crystal  experimental value  method  remark  top zone-centre optical mode [cm-1]
B1 KCl  highest zone-centre phonon 145.4 cm⁻¹  GGA-PBE  without LO-TO splitting  126